compound	space group	case	experiment	method	remark	volume per atom [Å³/atom]
B2 AuZn	Pm-3m	-	volume = 15.48 Å³/atom (diffraction)	PBEsol	-	15.3
Ba4Ti2PtO10	Cmce	+2% uniaxial strain along [010]	unstrained Ba4Ti2PtO10 (Cmce): volume = 14.81 Å³/atom (diffraction)	PET-MAD-S 1.6 (machine-learned potential)	-	15.1
SrC2N2S2	C2/c	-	volume = 19.12 Å³/atom (diffraction)	PBEsol	-	18.5
MoVHfN3	P3m1	pressurized to 4.5 GPa	-	PBE	-	10.4
Tl3AgNa4	P-4m2	-	-	PBEsol	-	24.5
ZnHg4CdTe6	Cm	-	-	PBEsol	-	33.2
NiCoFe	Imm2	-	-	PET-OMat-S (machine-learned potential)	-	10.5
ordered BiIn0.5Ga0.5O3	P-6m2	pressurized to 1.5 GPa	-	PET-OMat-S (machine-learned potential)	-	14.7
ordered CdS0.6Se0.4	R3m	+0.75% [0001] uniaxial strain	-	PBE+D4	-	26.8
CdHg3S4	P3m1	-	-	PBEsol	-	25.4
Hf2P	P-62m	(0001) in-plane biaxial strain of -1.5%	-	MACE-MPA-0 (machine-learned potential)	-	17.6
B11 CuTi	-	-	volume = 14.22 Å³/atom (diffraction)	PBEsol	-	13.8
wurtzite CdS	P63mc	-0.75% biaxial strain in the (0001) plane	unstrained CdS (P63mc): volume = 25.12 Å³/atom (diffraction)	Stillinger-Weber (force field)	-	24.6
BaGe2O5	P-1	-	-	SevenNet-0 (machine-learned potential)	-	13.2
wurtzite Si0.5Ge0.5	P63mc	-	-	Tersoff (force field)	-	21.3
14H-silicon carbide	-	(10-10) in-plane biaxial strain of -1.5%	unstrained SiC (P3m1): volume = 10.35 Å³/atom (diffraction)	GFN1-xTB (tight binding)	-	11.0
FeCrNb2	P4/mmm	-	-	PBEsol	-	14.0
WP (tungsten phosphide)	I41md	-	WP (Pnma): volume = 14.39 Å³/atom (diffraction)	PET-MAD-S 1.6 (machine-learned potential)	-	14.4
Zn3Pb3S2Se4	P4mm	-	-	PET-OMat-S (machine-learned potential)	-	25.1
ordered Mg0.8Zn0.2O	R-3m	(10-10) in-plane biaxial strain of +3%	-	rigid-ion Morse (force field)	-	9.8
GaBiSe2Te	R3m	-	-	optB88-vdW	-	28.8
ordered BaS0.5Te0.5	R-3m	-	-	PET-OMAD-S+D3(BJ) (machine-learned potential)	-	35.0
W3TaS4Se4	P3m1	-	-	PBE+D3(BJ)	-	19.0
Nb5As6	P63/mcm	-	-	PET-OMat-S (machine-learned potential)	-	19.0
ordered ScTa0.5Nb0.5N2	P3m1	(11-20) in-plane biaxial strain of +2.4%	-	PBE	-	11.3
Al2CuIr	P4/mmm	-	-	LAK	-	13.4
Ti2N (dititanium nitride)	R-3m	-	Ti2N (I41/amd): volume = 12.58 Å³/atom (diffraction)	PBE	-	12.6
ordered AlP0.6As0.4	I-4m2	-	-	PET-OMat-S (machine-learned potential)	-	21.9
Si2N2O	Cmc21	+1.2% uniaxial strain along [010]	unstrained Si2N2O (Cmc21): volume = 11.76 Å³/atom (diffraction)	PET-OMat-S (machine-learned potential)	-	12.3
SnIn	C222	-	-	SevenNet-0 (machine-learned potential)	-	28.6
ordered GeS0.5Te0.5	Pmmn	-	-	PET-MAD-S 1.6 (machine-learned potential)	-	24.7
DyTh	Pm-3m	-	-	PBEsol+U	not the ground state; doubtful: the cell isn't fully relaxed	30.0